Calculated properties

[GGA-PBE] cubic rubidium lead triiodide: volume per atom = 52 Å3/atom
[optB88-vdW] RhRu2 (space group #15): volume per atom = 14 Å3/atom
[PW91] CuPt3 (space group #47): volume per atom = 15 Å3/atom
[r²SCAN] cubic KBH4 (space group F-43m), -1% uniaxial strain along [110]: volume per atom = 12 Å3/atom [expt.: unstrained KBH4 (P42/nmc): volume 12.01 Å³/atom (diffraction)]